Calculations on B substituting for Si (next to 4 C) in Si4C3Ge in Pm (1 in 16) with GGA-PBEsol yield a unit-cell edge length a of 5.388 Å, a b-axis lattice constant of 3.132 Å, a unit-cell parameter c of 5.765 Å, an average distance from the impurity site to the 4 nearest atoms of 1.821 Å and a change in average atomic volume of -2.301 %.
With GGA-PBE, we obtain for HfWO₄ in P-1 a unit-cell edge length a of 5.013 Å, a b-axis lattice constant of 5.138 Å and a unit-cell parameter c of 5.363 Å.
With r²SCAN, we obtain for Au₅CuSn₆ in P-3m1 a unit-cell edge length a of 4.326 Å and a unit-cell parameter c of 16.43 Å.
With GGA-PBE, we obtain for ordered ZnSe₀.₂₅Te₀.₇₅ in R3m a unit-cell edge length a of 4.287 Å and a unit-cell parameter c of 41.92 Å.
Calculations on a (111) film of SrF2 (about 10 Å thick) with GGA-PBEsol yield a unit-cell edge length a of 4.071 Å and an average distance from each atom to its closest neighbor of 2.483 Å.
With GGA-PBE, we obtain for ordered Sn₀.₅Ge₀.₅O₂ in Cmmm a unit-cell edge length a of 6.527 Å, a b-axis lattice constant of 6.645 Å and a unit-cell parameter c of 3.086 Å.
With GGA-PBEsol, we obtain for a film, in (001) orientation, of TaC (slab thickness of about 11 Å) a unit-cell edge length a of 3.156 Å, an average distance from each atom to its closest neighbor of 2.166 Å and a thickness between the outermost atoms of 8.982 Å.
Calculations on 1T-SnSe₂ in P-3m1 with PBE+D3(BJ) yield a unit-cell edge length a of 3.835 Å, a unit-cell parameter c of 5.998 Å, a density of 6.015 g/cm3, an average distance from each atom to its closest neighbor of 2.727 Å and a mean layer spacing of 5.998 Å. Experimentally, SnSe2 (P-3m1) has a = 3.81, c = 6.14 Å (single crystal) and a density of 6.01 g/cm³ (trigonal).
With GGA-PBEsol, we obtain for CaPd₅ in P6/mmm a unit-cell edge length a of 5.252 Å and a unit-cell parameter c of 4.393 Å. Experimentally, it has a = 5.147, c = 4.224 Å (diffraction).
With GGA-PBEsol, we obtain for SrMgSe2 in R-3m (under -1.5% of biaxial strain in the (0001) plane ({111} on the underlying cubic axes)) a unit-cell edge length a of 4.063 Å and a unit-cell parameter c of 20.37 Å.
With GGA-PBEsol, we obtain for the Sb_{Ta} defect (site 1 of 2) in LiAgTa₂O₆ in R3 (on 1 of 8 sublattice sites) a unit-cell edge length a of 5.345 Å, a unit-cell parameter c of 13.81 Å, an average distance from the impurity site to the 6 nearest atoms of 1.997 Å and a change in average atomic volume of -0.194 %.
Calculations on ordered MnS₀.₂₅Se₁.₇₅ in R3 with GGA-PBE yield a unit-cell edge length a of 8.239 Å and a unit-cell parameter c of 10.23 Å.
Calculations on the Ge_{Si} defect (next to 4 Hf and 4 Si) in C49 HfSi₂ (x_Ge = 25%) with GGA-PBEsol yield a unit-cell edge length a of 3.692 Å, a b-axis lattice constant of 14.49 Å, a unit-cell parameter c of 3.671 Å, an average distance from the impurity site to the 8 nearest atoms of 2.707 Å and a change in average atomic volume of 2.357 %.
With GGA-PBEsol, we obtain for a 2D form of Al₂BN₃ a unit-cell edge length a of 5.046 Å and a thickness between the outermost atoms of 0.000 Å.
With PBE+D3(BJ), we obtain for MoTe4Br in P-1 a unit-cell edge length a of 6.793 Å, a b-axis lattice constant of 7.682 Å, a unit-cell parameter c of 7.688 Å, a density of 6.585 g/cm3, an average distance from each atom to its closest neighbor of 2.760 Å and a mean layer spacing of 6.354 Å.
Calculations on the Sn_{In} defect in CuPt-ordered In₀.₅Ga₀.₅Sb (on 1 of 7 sublattice sites) with r²SCAN yield a unit-cell edge length a of 4.505 Å, a unit-cell parameter c of 22.11 Å, an average distance from the impurity site to the 4 nearest atoms of 2.834 Å and a change in average atomic volume of 0.889 %.
Calculations on vanadium substituting for Ta in TaFe₂ in Fd-3m (on 1 of 8 sublattice sites) with GGA-PBEsol (remark: doubtful) yield a unit-cell edge length a of 6.672 Å, an average distance from the impurity site to the 16 nearest atoms of 2.771 Å and a change in average atomic volume of -1.576 %.
Calculations on the Pb_{In} defect in InLiO in P4/mmm (on 1 of 8 sublattice sites) with GGA-PBEsol yield a unit-cell edge length a of 2.995 Å, a unit-cell parameter c of 4.497 Å, an average distance from the impurity site to the 2 nearest atoms of 2.357 Å and a change in average atomic volume of 1.645 %.
With GGA-PBE, we obtain for the Sb_{S} defect (next to 2 Cd and 2 Zn) in Cd₂ZnSeSTe in Pmm2 (on 1 of 4 sublattice sites) a unit-cell edge length a of 4.330 Å, a b-axis lattice constant of 4.351 Å, a unit-cell parameter c of 18.62 Å, an average distance from the impurity site to the 4 nearest atoms of 2.721 Å and a change in average atomic volume of 2.796 %.
With r²SCAN, we obtain for spherocobaltite (CoCO₃) (remark: not the ground state) a unit-cell edge length a of 4.658 Å and a unit-cell parameter c of 14.76 Å. As measured, CoCO3 (R-3c) has a = 4.662, c = 14.963 Å (calcite type).
With GGA-PBEsol, we obtain for Rb₂O₆IBr in R3m a unit-cell edge length a of 6.248 Å and a unit-cell parameter c of 15.97 Å.
Calculations on the C_{P} defect in Al₂NP in R3m (on 1 of 7 sublattice sites) with GGA-PBE yield a unit-cell edge length a of 3.418 Å, a unit-cell parameter c of 17.32 Å, an average distance from the impurity site to the 4 nearest atoms of 1.954 Å and a change in average atomic volume of -4.593 %.
With r²SCAN, we obtain for the Sb_{Ge} defect (site 2 of 2) in Ge₅HfN₈ in I-4 (on 1 of 10 sublattice sites) a unit-cell edge length a of 7.048 Å, a unit-cell parameter c of 6.953 Å, an average distance from the impurity site to the 4 nearest atoms of 2.133 Å and a change in average atomic volume of 3.001 %.
Calculations on the N_{O} defect in stishovite (SiO₂) in P4₂/mnm (x_N = 6.25%) with LDA yield a unit-cell edge length a of 4.173 Å, a unit-cell parameter c of 2.682 Å, an average distance from the impurity site to the 3 nearest atoms of 1.790 Å and a change in average atomic volume of 0.858 %.
Calculations on MoP₂ in C2/m with GGA-PBE yield a unit-cell edge length a of 8.509 Å, a b-axis lattice constant of 3.164 Å, a unit-cell parameter c of 7.510 Å, a density of 5.943 g/cm3, an average distance from each atom to its closest neighbor of 2.399 Å and a lattice angle β of the conventional cell of 119.2 °. As measured, it has c = 7.472 Å (X-ray diffraction, on the paper's own axes).
With GGA-PBEsol, we obtain for CrPtTe₂ in P-3m1 a unit-cell edge length a of 4.183 Å, a unit-cell parameter c of 5.571 Å, a density of 9.881 g/cm3, an average distance from each atom to its closest neighbor of 2.764 Å and a shortest nearest-neighbor distance of 2.757 Å.
Calculations on the N_{O} defect (next to 3 In and 1 Zn) in CdZnIn₄O₈ in F-43m (x_N = 12.5%) with r²SCAN yield a unit-cell edge length a of 9.112 Å, an average distance from the impurity site to the 4 nearest atoms of 2.183 Å and a change in average atomic volume of 0.677 %.
With GGA-PBE, we obtain for Ge substituting for As in In2GaP2As in P3m1 (1 in 4) a unit-cell edge length a of 4.159 Å, a unit-cell parameter c of 10.25 Å, an average distance from the impurity site to the 4 nearest atoms of 2.543 Å and a change in average atomic volume of 0.169 %.
Calculations on the Al_{Zn} defect in CdZnSSe in Pmm2 (doped at 1 in 8, biaxially strained by +0.75% in the (100) plane (tetragonal {100})) with GGA-PBEsol yield a unit-cell edge length a of 3.998 Å, a b-axis lattice constant of 4.085 Å, a unit-cell parameter c of 5.830 Å, an average distance from the impurity site to the 4 nearest atoms of 2.368 Å and a change in average atomic volume of 0.747 %.
With r2SCAN+D3(BJ), we obtain for BiSbSe3 in R3m a unit-cell edge length a of 4.083 Å, a unit-cell parameter c of 29.09 Å, a density of 6.733 g/cm3, an average distance from each atom to its closest neighbor of 2.857 Å and a mean layer spacing of 9.697 Å.
With GGA-PBEsol, we obtain for NiCu in P4/nmm a unit-cell edge length a of 2.478 Å, a unit-cell parameter c of 7.044 Å, a density of 9.382 g/cm3, an average distance from each atom to its closest neighbor of 2.451 Å and a shortest nearest-neighbor distance of 2.424 Å.
Calculations on the Pb_{In} defect in Ga₂InN₃ in P-3m1 (on 1 of 4 sublattice sites) with GGA-PBE yield a unit-cell edge length a of 3.153 Å, a unit-cell parameter c of 7.769 Å, an average distance from the impurity site to the 6 nearest atoms of 2.390 Å and a change in average atomic volume of 2.819 %.